Calculated properties

Formula	Space group	System	Functional	Remark	Result	experimental value
CeAuGe	P63mc	-0.8% biaxial strain in the (11-20) plane	PBEsol	-	cell volume per atom 21.6 A^3/atom	unstrained CeAuGe (P63mc): volume = 22.79 Å³/atom (diffraction)
PbTi3O7	P21/m, monoclinic	uniaxially strained by -1% along [100]	PET-MAD-S 1.6 (machine-learned potential)	-	cell volume per atom 12.1 A^3/atom	-
ScBiS3	R3c, rhombohedral	-2% biaxial strain parallel to (0001)	r2SCAN+rVV10	-	hole eff. mass (directional harmonic avg.) 0.967 m_e	-
CoFe2Ni9	P4/mmm, tetragonal	same cell size and shape as CoPd2Ni9	r²SCAN	-	DOS near E_F (about ±0.4 eV) 0.811 states/eV per atom; spin polarisation near the Fermi level -64.38 %; largest on-site spin moment 3.190 μ_B	-
NbNi2Al	P4/mmm, tetragonal	-	OFR2	doubtful	average Fermi velocity 4.358 10⁵ m/s	-
In2AgSb	Amm2, orthorhombic	same cell size and shape as In2AuSb	PBEsol	-	mean nearest-neighbor separation 2.776 Å; mean distance between the silver site and the 6 closest atoms 2.791 Å	-
MoRu12	Im-3, cubic	-0.75% biaxial strain parallel to (001)	r²SCAN	-	DOS near E_F (about ±0.4 eV) 1.066 states/eV per atom; total energy per atom referenced to zero strain 2.893 meV atom⁻¹; mean in-plane stress σ_∥ (positive = tensile) -4.178 GPa	-
ordered Mg0.75Zn0.25Se0.25S0.5Te0.25	C2, monoclinic	-	mBJ	-	effective mass of electrons 0.31 m_e	-
Pd4NiCuSn2	Pmmm, orthorhombic	+3% shear, axes [010] and [001]	r²SCAN	-	minimum optical phonon frequency ω_min at the Γ point (imaginary modes negative) 82.78 cm⁻¹	-
titanium monoantimonide (TiSb)	P213, cubic	-	r²SCAN	-	ΔH_f -0.54 eV per atom	TiSb (P63/mmc): formation enthalpy = -126.6 kJ/mol (powder, 298 K, high-temperature direct synthesis calorimetry)
Rb2CdPb	Cmcm, orthorhombic	same cell size and shape as Cs2CdPb	HSE06	-	calculated lowest direct bandgap 0.508 eV	-
CaZrN2O8	P-3, trigonal	-	r²SCAN	doubtful: two programs disagree under PBEsol	calculated band gap 3.63 eV	-
VCu3	P63/mmc	-	MACE-MPA-0 (machine-learned potential)	not the ground state; without LO-TO splitting	highest phonon wavenumber at q = 0 (without LO–TO splitting) 227 cm⁻¹	-
BaAgSn6	P4/mmm, tetragonal	-	r²SCAN	-	cell volume per atom 30.5 A^3/atom	-
B3AlNAs3	P3m1	-	SCAN	-	DOS near E_F (about ±0.2 eV) 0.120 states/eV per atom	-
RbCuMnTe2	I-4m2	-1.2% uniaxial strain along [001]	HSE12s	-	largest on-site spin moment 4.540 μ_B	-
Mg3Y2CuAu	C2, monoclinic	atomic ordering with Amm2 symmetry	r²SCAN	-	cell volume per atom 23.2 A^3/atom	-
BeZnGe2N4	Aem2	-	PBEsol	doubtful: it relaxed to a cell whose proportions differ from the given one's by over 8%	ΔH_f -0.43 eV per atom	-
ZrMoWO8	Cm	at 12 GPa	GW (G0W0@PBE)	-	calculated lowest direct bandgap 4.624 eV	-
PdCu4Ag	F-43m, cubic	-	rMS-RPBEl	doubtful: it includes the strain energy of another functional's geometry	ΔH_f 0.01 eV per atom	-
SnMgSSe	-	two-dimensional crystal	vdW-DF-cx	-	effective mass of electrons 0.21 m_e	-
cobalt digermanide (CoGe2)	P42/mnm, tetragonal	+3% biaxial strain parallel to (001)	mBEEF	-	calculated band gap 0.00 eV	unstrained CoGe2 (phase not stated): band gap = 0 eV (metallic, no gap)
C4N5Te3	P-1, triclinic	-	HSE06+D3(BJ)	-	ΔH_f 0.64 eV per atom	-
Ba4PbO5	I4, tetragonal	-	SevenNet-0 (machine-learned potential)	-	minimum optical phonon frequency ω_min at the Γ point (imaginary modes negative) -65.53 cm⁻¹	-
Ti4GaC3 MAX phase	-	-	MS0	-	calculated band gap 0.00 eV	-
Sc3ZnN	Cmcm, orthorhombic	-	r²SCAN	-	ΔH_f -1.02 eV per atom	-
Ti2Co3Cu2	R3m	-	EAM (force field)	-	cell volume per atom 13.3 A^3/atom	-
Ti2CoSi2	P4/mbm, tetragonal	-	SevenNet-0 (machine-learned potential)	-	minimum optical phonon frequency ω_min at the Γ point (imaginary modes negative) 86.66 cm⁻¹	-
CoPt3	P4/mmm, tetragonal	-	OFR2	-	ΔH_f -0.07 eV per atom	-
MgGa2SnN4	Pmm2, orthorhombic	same cell size and shape as MgSc2SnN4	HSE06	-	mean nearest-neighbor separation 2.054 Å; mean distance between the gallium site and the 5 closest atoms 2.181 Å	-
TiSn3S6Se2	C2, monoclinic	under an applied pressure of 0.5 GPa	r²SCAN	-	cell volume per atom 23.5 A^3/atom	-
Hg2Be3S4Se	I-4m2, tetragonal	-	MGGAC	-	effective mass of electrons 0.27 m_e	-